With DFT-PBE, we obtain for famatinite-type Cu3SbSe4 a cell volume per atom of 23.4 Å^3/atom. In the lab, Cu3SbSe4 (I-42m) shows a volume of 22.59 Å³/atom (diffraction). Calculations on Rb2AgVS4 [Fddd, #70] with revPBE+D3 yield a ΔHf of -0.92 eV atom⁻¹. With hybrid DFT (HSE06), we obtain for bixbyite Sc2O3 a ΔHf of -3.74 eV atom⁻¹. As measured, Sc2O3 (Ia-3) has a formation enthalpy of -455.4 kcal/mol (298 K). With DFT (LDA), we obtain for delafossite CuInO2 a highest Γ-point phonon frequency including LO-TO splitting of 727 cm^-1. Calculations on rock-salt SnTe [Fm-3m, #225] with r2SCANh (remark: negative for an imaginary frequency, so the structure is unstable in this method) yield a transverse optical phonon frequency at the Γ point of -66.1 cm^-1. In the lab, it shows a zone-centre TO phonon of 3.2 meV (rock salt, 4 K). With MS2, we obtain for orthorhombic OsB2 [Pmmn, #59] a polycrystalline shear modulus G of 186 GPa, an E (polycrystalline average) of 472 GPa, an isotropic Poisson's ratio of 0.266, a stiffness matrix element C11 of 594 GPa, a stiffness matrix element C12 of 187 GPa and a stiffness matrix element C13 of 130 GPa. Experiment gives it a Young's modulus of 410 GPa. Calculations on rock-salt MgS [Fm-3m, #225] with HSE06+D3 yield a lattice parameter along the a axis of 5.114 Å. As measured, it has a = 5.2 Å (298 K, X-ray powder diffraction). Calculations on Mo2C [Pbcn] with rVV10 yield a lattice parameter along the a axis of 4.785 Å, a lattice parameter b of 6.106 Å and a lattice constant c of 5.255 Å. As measured, Mo2C (Pbcn) has a = 4.733, b = 6.029, c = 5.205 Å (orthorhombic beta phase, 300 K, Pbcn setting, powder XRD, on the paper's own axes). With SCAN, we obtain for beta-Ga2Se3 [Cc] a ΔHf of -0.63 eV atom⁻¹. Measurements on Ga2Se3 (cubic, F-43m) find a formation enthalpy of -408.8 kJ/mol (298 K). Calculations on orthorhombic Sb2Se3 [Pnma, #62] (r2SCAN+rVV10 optimized structure) with an optimally tuned hybrid with spin-orbit coupling yield a calculated band gap Eg of 1.25 eV. When it is measured, the band gap is 1.18 eV (298 K). Calculations on EuZn2P2 [P-3m1] with DFT (r2SCAN) yield a cell volume per atom of 19.7 Å^3/atom. Calculations on epsilon-FeSi [P2_13, #198] with MACE-MPA-0 (a learned potential that was trained on PBE), at its own relaxed structure and not DFT's yield a ΔHf of -0.51 eV atom⁻¹. In the lab, it shows a formation enthalpy of -78.5 kJ/mol, or -0.407 eV/atom (298 K). Calculations on SrFe12O19 [P63/mmc] with r2SCAN+U yield a spin moment per Fe atom of 3.96 Bohr magnetons and a spin moment per O atom of 0.38 Bohr magnetons. Calculations on B1 SrS with DFT (r2SCAN) yield a calculated band gap Eg of 2.93 eV. In experiments on SrS (Fm-3m), the band gap is 4.32 eV (an indirect gap, at an unstated temperature). Calculations on NdFeO3 [Pnma] with vdW-DF3-opt2 yield a cell volume per atom of 11.8 Å^3/atom. Experiment gives it a volume of 11.82 Å³/atom (293 K, diffraction). With DFT (r2SCAN), we obtain for weissbergite (TlSbS2) [P-1, #2] a cell volume per atom of 28.0 Å^3/atom. When it is measured, the volume is 26.66 Å³/atom (diffraction).